Computed values

| formula | space group | system | expt. | functional | remark | result |
|---|---|---|---|---|---|---|
| PtPbBiO6 | P312 | -1.2% biaxial strain in the (0001) plane | - | LDA | - | density of states within about 0.2 eV of the Fermi level 0.328 states/eV per atom |
| YBi3O4Se2 | Amm2, no. 38 | -1% biaxial strain in the (001) plane | - | r2SCAN | without LO-TO splitting | top optical phonon 534 cm-1 |
| B1 indium phosphide | - | +0.5% biaxial strain in the (110) plane | - | SCAN | - | density of states within about 0.2 eV of the Fermi level 0.511 states/eV per atom; mean Fermi velocity 7.208 10⁵ m/s |
| Ni2In-type calcium hydride | - | started as Cmcm | CaH2 (Pnma): volume = 12.25 Å³/atom (150 K, diffraction) | LDA | - | volume 10 Å³/atom |
| ZnCd2SeTe2 | P3m1, no. 156 | - | - | LDA | - | lowest optical phonon at the zone centre (negative if imaginary) 26.27 cm⁻¹ |
| Pb2Mg2SeSTe2 | Pm, no. 6 | - | - | PET-MAD-S 1.6 (machine-learned potential) | without LO-TO splitting | top optical phonon 247 cm-1 |
| Ag2Cu2Al7In | Fmm2, no. 42 | - | - | PET-OMat-S (machine-learned potential) | - | energy of formation -0.1 eV/atom |
| SrCaSn2N4 | P4mm, no. 99 | - | - | HSE06 | without LO-TO splitting | top optical phonon 718 cm-1 |